compound; symmetry; experiment; functional; mean atomic volume [Å^3/atom]
CdSc2S4; Fd-3m; -; AM05; 21.8
monoclinic zirconium selenide (ZrSe3); P21/m; volume 23.89 Å³/atom (diffraction); r²SCAN+D4; 24.4